revPBE gives 6H-SiC (starting from the P63mc structure) a bulk modulus K of 211 GPa. Experimentally, SiC (P63mc) has a bulk modulus of 230.2 GPa (6H, pressure derivative fixed at 4, XRD).

LDA predicts that Suzuki phase Na6MnCl8 has a magnetic moment per atom of 0.33 μB/atom.

MACE-MPA-0 (machine-learned potential) predicts that YCo2Si2 (I4/mmm) has a V/N of 14.8 Å³ per atom.

PBEsol predicts that rutile-type VF2 ((001) plane strained biaxially by -0.5%) has an out-of-plane strain normal to (001) of 0.431 %.

LDA gives the gallium indium yttrium nitride GaInY2N4 (P2/m) a G_VRH of 71.65 GPa, a Hill Young's modulus EH of 190.2 GPa, a Poisson's ratio (Voigt–Reuss–Hill average) of 0.327, an isotropic aggregate VP of 6.330 km/s and a vt (polycrystal) of 3.207 km/s.

LDA predicts that Mn6PtNiN2 (P4/mmm) (+2.4% biaxial strain in the (001) plane, other dimensions held) has a density of states N(E) averaged over approximately EF ± 0.2 eV of 1.252 states/eV per atom and a ⟨σ∥⟩ (tension positive) of 17.42 GPa.

rev-vdW-DF2 predicts that Ge4SSe3 (Pm) ((001) plane strained biaxially by -1%) has a directionally averaged hole effective mass (harmonic mean) of 0.566 mₑ, a strain energy of 1.565 meV per atom and a ⟨σ∥⟩ (tension positive) of -1.037 GPa.

SCAN gives CSiO4 (P-3m1) (remark: doubtful) an electron effective mass m* of 0.45 mₑ.

PBE predicts that fluorite-type CoSi2 (Fm-3m) has a V/N of 12.8 Å³ per atom. Measurements on it find a volume of 12.87 Å³/atom (diffraction).

RPBE predicts that a sheet of In2SbI has an electron effective mass m* of 0.09 mₑ.

PBE predicts that Al2PAs (R3m) (-0.75% uniaxial strain along [11-20]) (remark: without LO-TO splitting) has a highest phonon wavenumber at q = 0 (without LO–TO splitting) of 409 cm-1.

r2SCAN predicts that the gallium aluminum phosphide Ga2AlP3 (P3m1) has a calculated bandgap of 1.90 eV.